Calculated properties

| compound | symmetry | system | method | volume [Å³ per atom] | experiment |
|---|---|---|---|---|---|
| HgZn3S4 | Pm | - | PBEsol | 20.6 | - |
| NbZrTa2Si8 | Amm2 | - | PBEsol | 15.1 | - |
| In6AlAs4Sb3 | R3m | +2% equibiaxial strain in (0001) | PBE | 32.6 | - |
| Ti2AlN | P6_3/mmc | -0.5% equibiaxial strain in (10-10) | SevenNet-0 (machine-learned potential) | 13.2 | - |
| AlB3N4 | R3m | at a pressure of 1.5 GPa | rVV10 | 9.5 | - |
| SnSi2Ge3 | P3m1 | -0.5% strain applied along the [0001] axis | r2SCAN | 23.6 | - |
| zinc orthosilicate phase II | - | +0.75% equibiaxial strain in (001) | rigid-ion Morse (force field) | 11.4 | unstrained Zn2SiO4 (R-3): volume 12.42 Å³/atom (diffraction) |
| yttrium monoaluminate | R32 | at a pressure of 4 GPa | LDA | 10.8 | YAlO3 (P63/mmc) at ambient pressure: volume 12.34 Å³/atom (diffraction) |